Computed values

PBEsol gives BaRh2Ge2 in I4/mmm an electrical resistivity at 300 K of 19.3 μΩ cm.
r2SCAN gives β-BeO (-0.5% uniaxial strain along [001]) a computed bandgap of 8.08 eV. As measured, unstrained BeO (P63mc) has a band gap of 10.6 eV.
PBEsol predicts that AlVO$_{4}$ in Cmcm, No. 63 has a ΔH$_{f}$ of -2.66 eV atom⁻¹.
PBEsol gives Zr$_{6}$SnSi in Pm$\bar{3}$, No. 200 an average volume per atom of 20.5 Å³ per atom.
PET-OMat-S (machine-learned potential) predicts that Hf2SnGeO8 in Cmm2 (remark: without LO-TO splitting) has a highest-frequency Γ mode without LO–TO splitting of 763 cm-1.
optPBE-vdW predicts that BaGaAlSe$_{4}$ in P4/nbm, No. 125 (+1.5% biaxial strain in the (001) plane) has an average volume per atom of 30.6 Å³ per atom.
PBEsol gives Sc$_{3}$MoRu$_{4}$ in P4/mmm, No. 123 a min. optical phonon freq. at Γ (imag. as negative) of 74.35 cm-1.
r2SCAN predicts that Na2SeO4 in I-42m has an average volume per atom of 17.4 Å³ per atom. In the lab, Na2SeO4 (Fddd) shows a volume of 13.94 Å³/atom (diffraction).